formula & space group & case & expt. & method & volume [Å³/atom] \\
\hline
BaPtTe & I41md & - & - & WC & 28.3 \\
PtMn$_4$Ta & No. 216 & - & - & HSE & 12.2 \\
Ag2CuAsS4 & I-4 & - & - & HSE12 & 21.2 \\
Zn$_2$SrBa$_5$ & No. 139 & - & - & r2SCAN+SOC & 48.2 \\
LaRhTe & F-43m & - & - & r²SCAN & 25.5 \\
Cd₄SSeTe₂ & P3m1 & - & - & r²SCAN & 31.0 \\
Ni$_2$ReTi$_3$ & No. 123 & -1.5% uniaxial strain along [100] & - & r2SCAN+rVV10 & 13.8 \\
CuAg$_2$SbSe$_4$ & No. 121 & - & - & vdW-DF2 & 29.4 \\
CoCN$_2$ & No. 194 & -1% biaxial strain in the (0001) plane & - & rMS-RPBEl & 9.0 \\
NbAsS & Immm & +1.5% uniaxial strain along [001] & - & SevenNet-0 (machine-learned potential) & 17.8 \\
SnTaSe$_2$ & No. 187 & - & - & r²SCAN & 23.6 \\
BiLu$_3$Sb$_2$O$_6$ & No. 12 & - & - & r²SCAN & 17.0 \\
SnInNb & No. 63 & - & - & HSE & 20.6 \\
In$_3$SbTe$_2$ & No. 71 & at 0.5 GPa & - & r²SCAN & 29.1 \\
La2Ag3Zn & Cm & - & - & PET-OMat-S (machine-learned potential) & 24.2 \\
GaHf$_2$C & No. 194 & - & - & mBEEF & 15.8 \\
BiAlBa$_2$O$_6$ & No. 225 & - & - & r²SCAN & 13.4 \\
BaSrAg2Ga6 & Amm2 & - & - & HISS & 22.3 \\
Li$_2$PtCa & No. 123 & - & - & rev-vdW-DF2 & 19.2 \\
ZrAuAl2 & P4/mmm & - & - & DFT-LDA & 16.7 \\
HgZn4S5 & I-4 & +1.6% biaxial strain in the (001) plane & - & SevenNet-0 (machine-learned potential) & 21.7 \\
MgCsRbBrCl$_3$ & No. 107 & - & - & GGA-PBEsol & 30.5 \\
SrCaRu2Ge2 & P4mm & - & - & rev-vdW-DF2 & 22.2 \\
GaCu$_3$Mg$_4$ & No. 123 & - & - & r²SCAN & 16.0 \\
Sn$_2$Ge$_7$Si & No. 8 & - & - & r²SCAN & 24.7 \\
Zn$_2$CuLi & No. 71 & - & - & PET-OMat-S (machine-learned potential) & 13.2 \\
Be$_2$KBO$_3$F$_2$ & No. 155 & - & volume = 11.78 Å³/atom (diffraction) & GGA-PBEsol & 11.9 \\
ReNi2 & Cmcm & - & - & r2SCAN+SOC & 11.8 \\
Cd$_2$Lu & No. 191 & - & - & BEEF-vdW & 24.4 \\
ZnAgBa$_4$ & No. 123 & - & - & r2SCAN+SOC & 44.0 \\
Y$_6$Si$_3$TeS$_2$ & No. 12 & - & - & MACE-MPA-0 (machine-learned potential) & 24.5 \\
δ′-NbN & No. 194 & - & volume = 10.55 Å³/atom (diffraction) & r²SCAN & 10.7 \\